Simulation summary

Compound & Symmetry & Method & V/N [Å³/atom] & experiment \\
\hline
zincblende CdSe & F-43m & PBEsol & 28.2 & CdSe (P63mc): volume 28.05 Å³/atom (diffraction) \\